When the (010) orthorhombic Ga$_3$As$_2$Sb surface (Imm2) (6.3-Å-thick slab) is calculated with PBE, the avg. NN distance r$_{NN}$ is 2.531 Å, the film thickness measured between the outermost atomic centers is 4.639 Å and the shortest interatomic distance is 2.497 Å. We ran PBEsol on cubic yttrium fluoride (Pm$\bar{3}$m) and found that its electron band mass is 0.65 m0. We ran PBE on orthorhombic HfZr$_2$CN$_2$ (Immm) and found that its volume is 12 Å³/atom. We ran PBEsol on KBi2 (Fd-3m) (remark: doubtful: the k-mesh, or the interpolation on it, may be too coarse) and found that its near-Fermi-level density of states (DOS, window half-width ≈ 0.4 eV) is 0.327 states/eV per atom. When the (110) orthorhombic lithium metasilicate surface (Cmc2$_1$) (14.0-Å-thick slab) is calculated with r2SCAN, the electron affinity χ is 1.0 eV. When a neutral vacancy on the Cl sublattice (3-fold site) in trigonal Cs$_2$NaCl$_3$ (P$\bar{3}$m1) (24-site supercell) is calculated with PBEsol, the average outward breathing displacement of the defect's nearest neighbours is 0.115 Å and the maximum host-atom displacement is 0.117 Å. When an isolated sheet of trigonal Cd$_2$AsI (P3m1) (1 monolayer) is calculated with PBE+D3(BJ), the enthalpy of formation is -0.2 eV atom⁻¹. We ran PBEsol on Pt3NiFeY (P-6m2, no. 187) and found that its D$_{calc}$ is 13.47 g cm⁻³, its avg. NN distance r$_{NN}$ is 2.613 Å, its length of lattice vector a is 5.272 Å, its c-axis length is 4.038 Å, its mean nearest-neighbour (NN) distance of nickel for a coordination number of 6 is 2.525 Å and its mean nearest-neighbour (NN) distance of platinum for a coordination number of 6 is 2.561 Å. When the (11-20) surface of MnFeNi (P3m1) (3.6 Å film) is calculated with LDA (remark: doubtful), the near-Fermi-level density of states (DOS, window half-width ≈ 0.2 eV) is 1.797 states/eV per atom. We ran MACE-MPA-0 (machine-learned potential) on a P dopant on a Se site in tetragonal Zn$_2$SSe (P$\bar{4}$m2) (-0.8% biaxial strain in the (001) plane, 1/8 doping) and found that its energy of substitution is 1.2 eV. We ran revPBE+D3(BJ) on an isolated sheet of monoclinic BiSbSe$_3$ (C2/m) (2-layer) and found that its electron affinity χ is 4.8 eV. When a neutral vacancy on the Sn sublattice in a sheet of tin diselenide (36-site supercell) is calculated with PBE, the z$_{max}$ − z$_{min}$ of the atomic positions is 4.168 Å, the average outward breathing displacement of the defect's nearest neighbours is -0.269 Å and the maximum host-atom displacement is 1.134 Å. We ran PBE on a neutral H interstitial in hcp Cu (P63/mmc) (36-atom cell) and found that its near-Fermi-level density of states (DOS, window half-width ≈ 0.4 eV) is 0.310 states/eV per atom. We ran PET-OMat-S (machine-learned potential) on a neutral Pt vacancy in Mo6PtAl (Pm-3) (32-atom cell, from the pure elements) and found that its formation energy is 3.9 eV. We ran optB88-vdW on the (100) monoclinic WMoSi$_4$ surface (C2/m) (11.8-Å-thick slab) and found that its vacuum work function is 4.7 eV. Experimentally, undoped RbCl (rocksalt, Fm-3m) has a band gap of 8.2 eV (80 K, direct, Γ15(3/2)-Γ1 interband threshold, optical absorption). We ran LAK on a Se dopant on a Cl site in rhombohedral rubidium chloride (R$\bar{3}$m) (+1% biaxial strain in the (111) plane, 1/16 doping) and found that its computed largest spacing between adjacent energy levels near the Fermi level is 3.843 eV and its computed gap between the highest occupied and lowest unoccupied levels is 0.000 eV. When cubic Mg$_4$Se$_3$S (Pm$\bar{3}$m) is calculated with GW (G0W0@PBE), the computed band-gap energy is 3.0 eV. In experiments on MgGeO3 (C2/c), the volume is 10.88 Å³/atom (293 K, diffraction). When monoclinic magnesium metagermanate (C2/m) is calculated with MACE-MPA-0+D3(BJ) (machine-learned potential), the volume is 11 Å³/atom. We ran PBE on cubic Sr$_2$HfGeO$_6$ (Fm$\bar{3}$m) and found that its electron band mass is 0.37 m0. We ran PBE on the (110) orthorhombic CoNiSi$_2$ surface (Pmm2) (8.7-Å-thick slab) and found that its vacuum work function is 4.9 eV. We ran r2SCAN+rVV10 on MnP-type cobalt arsenide (remark: doubtful: the average over energy may be far from the value at the Fermi level itself, and can even change the other way) and found that its spin polarization around the Fermi energy is 23.82 %. When the (11$\bar{2}$0) rhombohedral AlBAs$_2$ surface (R3m) (7.4-Å-thick slab) is calculated with HSE06, the electron affinity χ is 4.2 eV. We ran PBEsol on the (110) zinc-blende SiGe surface (H-terminated 7.9 Å slab) and found that its valence band maximum below the vacuum level is 4.5 eV. We ran PBEsol on the (110) surface of CuNi (P4/mmm) (5.3 Å film) and found that its surface energy γ is 2.3 J/m^2. When the (11$\bar{2}$0) ferroelectric lithium niobate surface (R3c) (10.3-Å-thick slab) is calculated with PBEsol, the valence band maximum below the vacuum level is 7.0 eV. We ran LDA on an isolated sheet of monoclinic NbS$_2$Cl$_2$ (C2/m) (2-layer) and found that its valence band maximum below the vacuum level is 5.7 eV. In the lab, bulk Hf3S5Se (alloy, P-3m1) shows a band gap of 1.73 eV (300 K, optical absorption edge). When an isolated sheet of monoclinic Hf$_3$S$_5$Se (Cm) (2-layer) is calculated with PBE+D3(BJ), the computed E$_g$^dir is 1.045 eV. We ran r2SCAN on an isolated sheet of Zr$_4$Se$_4$TeS$_3$ (remark: doubtful) and found that its valence band maximum below the vacuum level is 5.8 eV. When cubic HfZr$_3$N$_4$ (Pm$\bar{3}$m) is calculated with PBEsol, the volume is 12 Å³/atom. We ran PBE on Ir2MoRuSi8 (P2/m, no. 10) and found that its near-Fermi-level density of states (DOS, window half-width ≈ 0.4 eV) is 0.378 states/eV per atom. We ran r2SCAN on cubic Mg$_3$CdO$_4$ (Pm$\bar{3}$m) (remark: doubtful: it includes the strain energy of another functional's geometry) and found that its alloy formation enthalpy from the Fm$\bar{3}$m parent compounds MgO and CdO is 152.1 meV atom⁻¹. We ran CHGNet 0.3.0 (machine-learned potential) on the (10$\bar{1}$0) hexagonal TiCoSi surface (P$\bar{6}$2m) (5.2-Å-thick slab) and found that its surface energy γ is 1.9 J/m^2.